DFT results

crystal  symmetry  system  functional  result  expt.
Al₃SSe₂  Cm  -  PET-OMat-S+D3(BJ) (machine-learned potential)  volume 23.6 A^3/atom  -
BN  P-6m2  -1.5% axial strain in the [11-20] direction  DFT (LDA)  volume 8.6 A^3/atom  unstrained BN (F-43m): volume 5.91 Å³/atom (diffraction)
S₄SnZr  -  2D sheet, biaxial in-plane strain ε = +1%  HSE06@PBE  calculated lowest direct band-gap energy E_dir 1.718 eV  -
OZn  -  -  PBE+U  calculated energy gap 1.53 eV  band gap 3.37 eV (wurtzite, bulk)